* rhombohedral Sn2Ge2Si3 (space group R3m, rhombohedral), +1.6% (0001) biaxial strain: HSE06 calculated band gap 0.0 eV
* cubic Ni2SiSe4 (space group Fd-3m, cubic): PBEsol volume 18 Å³ per atom
* trigonal Ga2AlN2P (space group P3m1, trigonal), at 15 gigapascals: r2SCAN volume 13 Å³ per atom
* trigonal WV2S2Se4 (space group P3m1, trigonal), AFM stacking of FM (11-20) layers: rev-vdW-DF2 density of states within about 0.4 eV of the Fermi level 0.546 states/eV per atom, largest spin moment on one atom 0.001 μB, energy relative to the ferromagnetic start 32.96 meV per V atom
* orthorhombic RhSn2 (space group Pnma, orthorhombic): LDA (remark: doubtful: it includes the strain energy of another functional's geometry) formation energy -0.3 eV per atom
* Nb3Mn2Pd (space group P4/mmm): PBEsol volume 15 Å³ per atom
* monoclinic Cu2SiS3 (space group Cc, monoclinic), at 5 gigapascals: AM05 calculated band gap 1.7 eV; vs experiment: Cu2SiS3 (Cc) at ambient pressure: band gap = 2.56 eV (powder)
* rhombohedral Ti3VC2N2 (space group R-3m, rhombohedral): r2SCAN density of states within about 0.2 eV of the Fermi level 0.398 states/eV per atom
* monoclinic CH7P7O4 (space group Pc, monoclinic), +2% (100) biaxial strain: rVV10 electron effective mass 2.50 electron masses
* tetragonal UCoGa5 (space group P4/mmm, tetragonal): PBEsol magnetic moment 0.0 μB per atom
* monoclinic K4NaLiB2P4 (space group Cm, monoclinic): HSE06 onset of strong absorption (10 per μm) 2.996 eV, reflectance at 589 nm 17.64 %, refractive index at 589 nm 2.448, extinction coefficient at 589 nm 0.000, refractive index at 193 nm 1.776, extinction coefficient at 193 nm 1.170
* monoclinic Ta9Ir (space group C2/m, monoclinic), uniaxially strained by +1% along [010]: N12 calculated band gap 0.0 eV